DFT results

Formula  Symmetry  System  Functional  Remark  Result  measured
monoclinic Cs₂Na₃LiP₂  Pm  -  GGA-PBEsol  -  bulk modulus 17 GPa  -
hexagonal NaAlAsH  P6₃mc  +2% axial strain along [112̄0] at fixed cross-section  r²SCAN  -  calculated smallest direct gap 2.896 eV  -
Ti2Pt2Cu2InAl  P-4m2  -  vdW-DF2  -  volume 16.5 Å³ per atom  -
CdSn2I4Br2  C2/m  -  rVV10  doubtful: the cell and its end members may not have kept one structure  energy of mixing from CdSn2I6 and CdSn2Br6 in the C2/m structure 4.984 meV/atom  -
monoclinic TlHSe  Pm  -  r2SCAN+rVV10  -  calculated smallest direct gap 1.295 eV  -
triclinic MgCdSn₂P₂As₂  P1  -  PET-OMat-S (machine-learned potential)  -  lowest optical phonon at the zone centre (negative if imaginary) 57.45 cm⁻¹  -
hexagonal WMoRu₆  P6̄m2  -  HSEsol  -  calculated band gap 0.00 eV  -
Nb3CuN  Pm-3m  on the lattice of Nb3AuN  r2SCAN+D3(BJ)-ATM+SOC  -  density of states within about 0.2 eV of the Fermi level 0.872 states/eV per atom  -
tetragonal HfSc₂Ru₃  P4/mmm  -  GGA-PBEsol  -  energy of formation -0.62 eV per atom  -
trigonal Y₂ZrN₃  P3̄m1  -  r2SCAN+D3(BJ)  -  calculated band gap 0.00 eV  -
CuTiGe  I4/mmm  -  r²SCAN  -  volume 14.5 Å³ per atom  -
rhombohedral NaLuPo₂  R3̄m  +2.4% axial strain along [112̄0] at fixed cross-section  GGA-PBEsol  without LO-TO splitting  top optical phonon 143 cm⁻¹  -
hexagonal Ba₂Zn₂Sb₂O  P6₃/mmc  -  AM05+U  -  mean electron mass 0.25 electron masses  -
trigonal In₄GaAlAs₆  P3m1  -  r²SCAN  -  density 5.240 g/cm³; mean distance to the nearest neighbour 2.548 Å; lattice constant a 4.204 Å; lattice constant c 20.82 Å; mean distance from the As site to its first shell of neighbours 2.582 Å  -
tetragonal La₂Zn₂PSbO₂  P4mm  uniaxial strain ∥ [100]: +3%  GGA-PBEsol  -  lowest optical phonon at the zone centre (negative if imaginary) 58.32 cm⁻¹  -
hexagonal YHBrI  P6₃mc  -  PET-MAD-S 1.6+D3(BJ) (machine-learned potential)  without LO-TO splitting  top optical phonon 1018 cm⁻¹  -
monoclinic Fr₂CuAgS₃O  Cm  -  PET-MAD-S 1.6 (machine-learned potential)  doubtful: it relaxed to a cell whose proportions differ from the given one's by over 8%  volume 33.8 Å³ per atom  -
hexagonal NbCoAg  P6₃/mmc  -  GGA-PBEsol  -  density of states within about 0.2 eV of the Fermi level 1.312 states/eV per atom; spin polarisation near the Fermi level -45.49 %; largest spin moment on one atom 1.135 μB  -
kagome-staircase Ni₃V₂O₈  -  -  r2SCAN+rVV10  -  volume 10.4 Å³ per atom  volume 10.70 Å³/atom (299 K, diffraction)
orthorhombic La₂GeSi  Pmc2₁  -  r2SCAN+SOC  -  calculated band gap 0.00 eV  -
Sc2InAl2N5  C2/m  +2% biaxial strain in the (001) plane, other dimensions held  r2SCAN+D3(BJ)-ATM  -  mean electronic relative permittivity 7.160; long-wavelength refractive index (mean over directions) 2.676  -
monoclinic RbPBr₆  C2/m  -  HSE12  -  calculated band gap 1.97 eV  -
Ni2In-type CaF₂  P6₃/mmc  -  r²SCAN  -  volume 12.0 Å³ per atom  CaF2 (Fm-3m): volume 13.50 Å³/atom (100 K, diffraction)
tetragonal Zn₄SSeTe₂  I4̄2m  -  GGA-PBEsol  doubtful  mean electronic relative permittivity 8.115; long-wavelength refractive index (mean over directions) 2.849  -
orthorhombic IrRh₅Co₄  Cmmm  -  PET-OMat-S (machine-learned potential)  not the ground state  bulk modulus 148 GPa  -
rhombohedral K₄ZnSb₂  R3̄m  -  GGA-PBEsol  -  elastic constant C33 34.48 GPa; elastic constant C44 2.64 GPa; Poisson's ratio (Hill average) 0.313; longitudinal speed of sound in a polycrystal 2.833 km/s; transverse speed of sound in a polycrystal 1.479 km/s; elastic Debye temperature 142.1 K  -
trigonal Pb₄Cd₂Se₅Te  P3̄m1  +0.75% biaxial strain parallel to (0001)  GGA-PBEsol  without LO-TO splitting  top optical phonon 150 cm⁻¹  -
BaCaNi  P21/m  -  PET-OMat-S (machine-learned potential)  -  volume 35.1 Å³ per atom  -
orthorhombic Cu₂GeSSe₂  Cmc2₁  (010) plane strained biaxially by +2.4%, remaining dimensions unchanged  MACE-MPA-0 (machine-learned potential)  -  lowest optical phonon at the zone centre (negative if imaginary) 49.93 cm⁻¹  -
Na2ZrF6  P-31m  -  GGA-PBEsol  -  elastic constant C44 33.45 GPa; Poisson's ratio (Hill average) 0.274; longitudinal speed of sound in a polycrystal 4.700 km/s; transverse speed of sound in a polycrystal 2.622 km/s; elastic Debye temperature 360.1 K  -
rhombohedral SnZrCl₆  R3̄  -  GGA-PBEsol  -  mean electron mass 0.64 electron masses  -
L12 MnPt₃  Pm3̄m  -0.8% biaxial strain parallel to (110)  r2SCAN+rVV10  -  density of states within about 0.2 eV of the Fermi level 0.700 states/eV per atom; mean Fermi velocity 4.785 10⁵ m/s; spin polarisation near the Fermi level 21.94 %; largest spin moment on one atom 4.027 μB  unstrained MnPt3 (Cu3Au type, Pm-3m): ordered moment 3.6 μB (for Mn, 77 K, atomically ordered)